First-principles data

## orthorhombic arsenic pentoxide
optB88-vdW results
unit cell dimension a: 4.701 angstrom
b-axis length: 8.507 angstrom
length of lattice vector c: 8.786 angstrom
experiment: a = 4.626, b = 8.449, c = 8.646 Å (diffraction, on the paper's own axes)

## Cr3B4 [Immm]
HSEsol results
unit cell dimension a: 2.906 angstrom
b-axis length: 3.091 angstrom
length of lattice vector c: 12.850 angstrom
experiment: a = 2.949, b = 2.992 Å (powder, X-ray diffraction, on the paper's own axes)

## X2-yttrium orthosilicate [C2/c, #15]
r2SCAN+rVV10 results
unit cell dimension a: 14.404 angstrom
b-axis length: 6.694 angstrom
length of lattice vector c: 10.373 angstrom
lattice angle β: 122.24 °
experiment: a = 14.406, b = 6.728, c = 10.421 Å (diffraction, on the paper's own axes)

## Heusler Ni2MnSn
r2SCAN0 results
unit cell dimension a: 6.030 angstrom
experiment: a = 6.057 Å (Cu2MnAl type)